First-principles data

hcp Li | PBEsol | bulk modulus: 14 GPa; vs expt.: Li (Im-3m): bulk modulus 11.6 GPa (300 K)
ordered Ga1.5Al0.5O3 (R3, rhombohedral) | GFN1-xTB (tight binding) | bulk modulus: 138 GPa
Pd3PtSi4 (Pm, monoclinic) | PET-OMat-S (machine-learned potential) | bulk modulus: 150 GPa
FeVP (F-43m, cubic) | PBEsol | bulk modulus: 232 GPa
NaPb (P4/mmm) | PBEsol | bulk modulus: 28 GPa
Ta4C3N (Pm-3m, cubic) | PBE | bulk modulus: 328 GPa
Zn3CdMgS5 (R3m, rhombohedral) | MACE-MPA-0+D3(BJ) (machine-learned potential) | bulk modulus: 69 GPa
Co (Fd-3m) | PBEsol (remark: doubtful) | bulk modulus: 219 GPa; vs expt.: Co (hcp, P63/mmc): bulk modulus 196 GPa (extrapolated to 0 K)
NiMnFe2 (P3m1, trigonal) | MACE-MPA-0 (machine-learned potential) | bulk modulus: 141 GPa
ordered HgS0.5Te0.5 (P-4m2, tetragonal) | PBEsol | bulk modulus: 49 GPa
Al2NiCo (R3m, rhombohedral) | PET-OMat-S (machine-learned potential) | bulk modulus: 129 GPa
Mg4PBr5 (P-62m) | PET-OMAD-S (machine-learned potential) | bulk modulus: 30 GPa
MoTiNa2O6 (P4/mmm, tetragonal) | MACE-MPA-0 (machine-learned potential) | bulk modulus: 168 GPa
Al6N5P (Cm, monoclinic) | MACE-MPA-0 (machine-learned potential) | bulk modulus: 159 GPa
NaF (P63/mmc) | LDA | bulk modulus: 48 GPa; vs expt.: NaF (Fm-3m): bulk modulus 48.5 GPa
NiFe (Pm-3m) | EAM (force field) (remark: doubtful: the cell is unstable against strain in DFT) | bulk modulus: 130 GPa